1. TaRu5Al4 (P4/mmm): PET-MAD-S 1.6 (machine-learned potential) V/N 13.8 Å³/atom
2. VRhSn (F-43m): r2SCAN V/N 18.1 Å³/atom
3. rhombohedral Mg3Sb2O8 (R-3m): SevenNet-l3i5 (machine-learned potential) V/N 12.3 Å³/atom
4. monoclinic Li2HgSnSeTe3 (Cm): LDA V/N 29.2 Å³/atom
5. orthorhombic ZrGeO4 (Cmmm), -1.5% uniaxial strain along [100]: PBEsol V/N 11.0 Å³/atom; vs experiment: unstrained ZrGeO4 (I41/a): volume = 10.41 Å³/atom (diffraction)
6. YRuSi (P-6m2): PBEsol V/N 18.8 Å³/atom
7. CaNbNO2 (P4mm): r2SCAN V/N 13.7 Å³/atom
8. ZnSb2Te (R3m): rev-vdW-DF2 V/N 31.3 Å³/atom
9. MnFe2Co3 (P4/mmm): PBEsol V/N 11.1 Å³/atom
10. rhombohedral GaTe (R-3m), -1.5% uniaxial strain along [11-20]: r2SCAN+D3(BJ) V/N 30.2 Å³/atom; vs experiment: unstrained GaTe (C2/m): volume = 29.94 Å³/atom (diffraction)
11. rhombohedral ZnGa4P4S (R3m): PBEsol V/N 20.0 Å³/atom
12. tetragonal Zr4AgAl3 (I4/mmm): PBEsol V/N 18.8 Å³/atom
13. Ca2RuZn6 (P-3m1): r2SCAN+rVV10+SOC V/N 17.7 Å³/atom
14. trigonal In2Al2NP3 (P3m1): AM05 V/N 20.4 Å³/atom
15. Nb2MoCo (P4/mmm), +2.4% uniaxial strain along [001]: SevenNet-l3i5 (machine-learned potential) V/N 16.1 Å³/atom
16. orthorhombic Zr6Cr3Ir2Pd (Cmmm): HSE06 V/N 17.9 Å³/atom
17. orthorhombic Cs2CaS2 (Ibam): PET-OMAD-S (machine-learned potential) V/N 36.5 Å³/atom
18. orthorhombic SrAlZn2Ga (Imm2): PET-OMAD-S (machine-learned potential) V/N 19.7 Å³/atom
19. monoclinic Hg3ZnSeTe3 (Cm): PBEsol V/N 31.3 Å³/atom
20. cubic Fr2CsCuF6 (Fm-3m): HSE06 V/N 21.3 Å³/atom
21. TiTaWAl (F-43m): HSE06 V/N 16.2 Å³/atom
22. Ga2TeS4 (C2/m): r2SCAN+D3(BJ)-ATM+SOC V/N 23.8 Å³/atom
23. rhombohedral Cs5CuSbAs (R3m): HSE06 V/N 42.6 Å³/atom
24. monoclinic InAl2Te3 (C2/m): rVV10 V/N 33.6 Å³/atom